{"compound": "CuZnSn2O6", "space_group": "#146", "method": "PBE+D3", "mean atomic volume [A^3/atom]": 11.8}
{"compound": "In2AlGaSe6", "space_group": "#146", "method": "GGA-PBEsol", "mean atomic volume [A^3/atom]": 23.1}
{"compound": "TaWS2Se2", "space_group": "#156", "system": "+1.5% biaxial strain in the (0001) plane, other dimensions held", "method": "r2SCAN+rVV10", "avg. NN distance r_NN [Å]": 2.491, "minimum distance from W to its nearest neighbors [Å]": 2.443, "distance from tungsten to the furthest atom in its first coordination sphere [Å]": 2.552}
{"compound": "L12 FePt3", "method": "DFT-LDA", "remark": "not the ground state", "DOS near E_F (about ±0.2 eV) [states/eV per atom]": 1.218, "Fermi-surface average of v_F [10⁵ m/s]": 2.754, "spin polarization P close to the Fermi level [%]": -41.72, "largest on-site spin moment [μ_B]": 3.175, "observed": "ordered moment 3.3 μB (for Fe, neutron diffraction)"}
{"compound": "InNbO2S2", "space_group": "P21", "method": "GGA-PBE", "CBM effective mass [m_e]": 0.86}
{"compound": "ZrPCl", "space_group": "#156", "system": "-2.4% biaxial strain in the (0001) plane", "method": "PBE+D3(BJ)", "E_strain [meV/atom]": 11.78, "half-trace of the in-plane stress tensor (compression negative) [GPa]": -3.295}
{"compound": "Ni4AgCuSn2", "space_group": "#166", "system": "-1.5% biaxial strain in the (10-10) plane", "method": "GGA-PBE", "mean atomic volume [A^3/atom]": 14.0}
{"compound": "ZnGa2Se4 (zinc gallium selenide)", "space_group": "#40", "system": "+0.5% biaxial strain in the (001) plane", "method": "PET-MAD-S 1.6 (machine-learned potential)", "mean atomic volume [A^3/atom]": 24.4}